Computed values

## GaAl2As3 (P3m1), substitutional Ge on the As site (next to 1 Al and 3 Ga), 1 in 12
PBEsol results
remark: doubtful
net spin moment of the cell: 0.084 μB
largest spin moment on one atom: 0.007 μB

## BaGe7P12 (R-3)
r2SCAN results
lattice constant a: 12.72 Å
lattice constant c: 9.339 Å
density: 3.875 g/cm³
mean distance to the nearest neighbour: 2.306 Å
mean distance from P to its 3 nearest neighbours: 2.319 Å
expt.: a = 12.631 Å (powder X-ray diffraction)